Calculated properties

## monoclinic Cu2SiSe3 (Cc)
HSE06 results
calculated energy band gap: 1.45 eV

## CaGe2O5 (Pbam)
r²SCAN results
bulk elastic modulus: 167 GPa

## orthorhombic NiSeO4 (nickel selenate) (Cmcm)
r2SCAN+U results
cell volume per atom: 11.7 Å3/atom
experiment: volume = 11.58 Å³/atom (diffraction)

## YInO3 (Pnma)
r²SCAN results
net spin moment: 0.00 Bohr magnetons per atom

## tetragonal ZrPbO4 (I41/a)
r2SCANh results
formation energy: -2.31 eV per atom

## rhombohedral Co17Hf2 (R-3m), (01-15)-oriented surface
r²SCAN results
E_surf: 2.53 J/m^2

## orthorhombic AgTe5 (Cmcm), (021)-oriented surface
r2SCAN+rVV10 results
workfunction: 4.71 eV

## monoclinic Al2Ca4Si2O11 (C2)
diffusion Monte Carlo on cohesion (with LDA's fixed nodes, against r2SCAN) results
ΔE_coh (DMC − DFT): -0.05 eV per atom

## tetragonal ZnCd2Hg2Te5 (I-4m2)
r2SCAN+rVV10 results
mass per unit volume: 6.63 g/cm³
energy above the convex hull of competing phases: 11 meV atom⁻¹
cohesive energy: 2.20 eV per atom

## tetragonal NiRb2O2 (I4/mmm), (110)-oriented surface
r2SCAN+U results
ionization potential: 4.41 eV

## rhombohedral CrAl3O6 (R3), start: HSE06
spin-polarised G₀W₀@HSE06 (with r2SCAN+U's spin-orbit coupling added) results
HSE06+G0W0 band gap with spin-orbit coupling: 6.77 eV
CBM spin splitting (G0W0+SOC, HSE06 starting point): 0.07 eV
onset of unoccupied d states measured from EC (G0W0+SOC, HSE06 starting point): 0.00 eV

## hexagonal V2Li3Sb4 (P63/mmc)
GGA-PBEsol results
cell volume per atom: 19.0 Å3/atom

## CoGa2 (P4/mmm), (100) surface, no spin
r2SCAN+rVV10 results
E_surf: 1.50 J/m^2

## orthorhombic Al2InN3 (Cmc21)
r²SCAN results
modulus of rigidity (G): 104 GPa
E: 262 GPa

## vuagnatite (CaAlSiO5H)
r²SCAN results
formation energy: -2.94 eV per atom

## orthorhombic HoTeO3Cl (Pnma)
r2SCAN+rVV10 results
formation energy: -2.41 eV per atom